Calculated properties

Within r²SCAN, ScRuSi (space group P-62m) is found to have a volume per atom of 15.3 Å³ per atom. Within HSE, BaCu3InS4 (space group Ama2) is found to have a volume per atom of 21.4 Å³ per atom. Within r2SCAN+rVV10, K4OBr2 (space group C2/m) is found to have a volume per atom of 29.9 Å³ per atom. Experiment gives K4OBr2 (I4/mmm) a volume of 31.25 Å³/atom (diffraction). Within DFT-LDA, AgPd2Te3Se3 (space group R3) is found to have a volume per atom of 21.3 Å³ per atom. ThCuSn (space group P-6m2) was studied in r²SCAN, where its volume per atom equals 23.8 Å³ per atom. Within r2SCAN+rVV10, olivine-type LiInSiO4 is found to have a volume per atom of 10.9 Å³ per atom. In the lab, it shows a volume of 11.02 Å³/atom (293 K, diffraction). Within r²SCAN, LiTcAs (space group P4/nmm) is found to have a volume per atom of 16.5 Å³ per atom. Within r²SCAN, SrAcPt2P2 (space group P21) is found to have a volume per atom of 22.4 Å³ per atom. CsGa(SeO3)2 (space group R-3m) was studied in r²SCAN, where its volume per atom equals 16.7 Å³ per atom. In experiments on CsGa(SeO3)2 (C2/m), the volume is 16.47 Å³/atom (173 K, diffraction). Within r²SCAN, Cs2Cd6As5 (space group Imm2) is found to have a volume per atom of 29.4 Å³ per atom. DyRhBi (space group F-43m) was studied in r²SCAN, where its volume per atom equals 24.1 Å³ per atom. WOCl4 (space group P4) was studied in r2SCAN+D4, where its volume per atom equals 27.9 Å³ per atom. Measurements on WOCl4 (I4) find a volume of 23.94 Å³/atom (diffraction). GaTeI (space group Pmn21) was studied in r2SCAN+rVV10, where its volume per atom equals 34.8 Å³ per atom. Within r²SCAN, NaMg3In4 (space group P4/mmm) is found to have a volume per atom of 23.5 Å³ per atom. CsPb2Nb3O10 (space group Pmc21) was studied in r²SCAN, where its volume per atom equals 15.2 Å³ per atom. Within r2SCAN+rVV10, B1 lanthanum monoantimonide is found to have a volume per atom of 34.8 Å³ per atom. In experiments on it, the volume is 34.35 Å³/atom (diffraction). CaScB4C2 (space group Immm) was studied in r²SCAN, where its volume per atom equals 10.8 Å³ per atom. antiperovskite La3AlN (space group Pm-3m) was studied in r2SCAN+rVV10, where its volume per atom equals 26.3 Å³ per atom. BaPb3Cl8 (space group I4/mmm) was studied in r2SCAN+rVV10, where its volume per atom equals 29.1 Å³ per atom. Within r²SCAN, lithium monoboride (space group P63/mmc) is found to have a volume per atom of 10.8 Å³ per atom. Li4Zn3Si (space group P-6m2) was studied in r2SCAN+rVV10, where its volume per atom equals 16.0 Å³ per atom. LiCaAs (space group Pnma) was studied in HSE06+D3, where its volume per atom equals 18.9 Å³ per atom. Within r²SCAN, cubic calcium metatantalate is found to have a volume per atom of 13.1 Å³ per atom. As measured, CaTa2O6 (Pnma) has a volume of 12.41 Å³/atom (diffraction). LaCd2I7 (space group C2/m) was studied in HSE06+D3, where its volume per atom equals 35.6 Å³ per atom. Within r2SCAN+rVV10, Sb2Si2O7 (space group P-3m1) is found to have a volume per atom of 17.3 Å³ per atom. Within r²SCAN, DyCoIn5 (space group P4/mmm) is found to have a volume per atom of 21.9 Å³ per atom. Within r²SCAN, YAlC (space group Cmcm) is found to have a volume per atom of 16.3 Å³ per atom. LuCuTeSe (space group P3m1) was studied in r²SCAN, where its volume per atom equals 25.0 Å³ per atom. PdInSb (space group I4/mmm) was studied in r²SCAN, where its volume per atom equals 22.3 Å³ per atom. kesterite Cu2CdGeS4 (space group I-4) was studied in r²SCAN, where its volume per atom equals 19.8 Å³ per atom. As measured, Cu2CdGeS4 (Pmn21) has a volume of 19.85 Å³/atom (diffraction). Within GGA-PBEsol, MoSi (space group P4/nmm) is found to have a volume per atom of 13.8 Å³ per atom. Within r²SCAN, Lu3SnC (space group Pm-3m) is found to have a volume per atom of 21.1 Å³ per atom.